Sb$_2$S$_3$ (space group R-3m) by PET-OMat-S+D3(BJ) (machine-learned potential) => volume 23.9 Å³ per atom [experiment: Sb2S3 (Pnma): volume 24.25 Å³/atom (diffraction)]
Sn$_2$S$_3$Se (space group Imm2), -2.4% [100] uniaxial strain by r2SCAN meta-GGA => mean electron effective mass 0.38 electron masses
Fe5Co2PtNi2 (space group P4/mmm) by PET-OMat-S (machine-learned potential) => lowest optical phonon at the zone centre (negative if imaginary) 69.47 cm⁻¹
TaMo$_5$N$_6$ (space group C2/m), (001) in-plane biaxial strain of +3% by MACE-MPA-0 (machine-learned potential) => energy relative to the unstrained cell 35.81 meV/atom, mean in-plane stress, positive in tension 17.06 GPa